* PoO2 (space group Fm-3m): HSE volume 13.3 Å^3/atom [measured: volume 14.93 Å³/atom (diffraction)]
* MgB2O4 (space group P21/c): r²SCAN volume 7.9 Å^3/atom
* Cu3Co3Te2O12 (space group I213): r²SCAN+U volume 11.0 Å^3/atom
* Cs10BiAsS8Cl4 (space group Imm2): HSEsol volume 39.8 Å^3/atom
* CoPd8 (space group I4/mmm): r²SCAN volume 14.6 Å^3/atom
* YHfN2 (space group R-3m): GGA-PBEsol volume 12.6 Å^3/atom
* La8HoSc7O24 (space group P-1), spin-paired calculation: HSE volume 13.5 Å^3/atom
* Ba12Sr4Ti15SiO48 (space group Cm): r²SCANh volume 12.6 Å^3/atom
* NbGe32Si31 (space group P-43m): r²SCANh volume 21.4 Å^3/atom
* Y2AlGe3 (space group Pnma): GGA-PBEsol volume 20.4 Å^3/atom
* Ag2CdSiTe4 (space group I-42m): HSE06+D3 volume 29.9 Å^3/atom
* ordered AgGaSe1.5S0.5 (space group C2): r²SCAN volume 23.9 Å^3/atom
* CaLaFeWO6 (space group P1): r²SCAN+U volume 12.5 Å^3/atom
* Cs2MgTe2 (space group Ibam): r²SCAN+rVV10 volume 44.2 Å^3/atom
* Ca7Pd8InTe8O48 (space group P1): r²SCANh volume 12.7 Å^3/atom
* Lu2Cu2Ga3 (space group Cmmm): r²SCAN volume 17.3 Å^3/atom
* Nd2O2(O2) (space group C2/m): r²SCAN volume 14.6 Å^3/atom
* Zr3Ru (space group P4/mmm): r²SCAN volume 20.1 Å^3/atom
* Cs2HfF6 (space group P-3m1): r²SCAN volume 19.5 Å^3/atom [measured: volume 19.65 Å³/atom (diffraction)]
* SrIr4Ge6 (space group I-42m): r²SCAN volume 18.1 Å^3/atom
* Ho3GaO6 (space group Cmc21): r²SCAN volume 13.0 Å^3/atom [measured: volume 13.25 Å³/atom (diffraction)]
* ordered HgSe0.75S0.25 (space group P-4m2): r²SCAN volume 28.6 Å^3/atom
* ordered Cd0.875Zn0.125SnAs1.5P0.5 (space group P1), spin-paired calculation: r²SCAN+rVV10 volume 26.9 Å^3/atom
* Lu16Cu15NiO48 (space group P-1): r²SCAN+U volume 10.8 Å^3/atom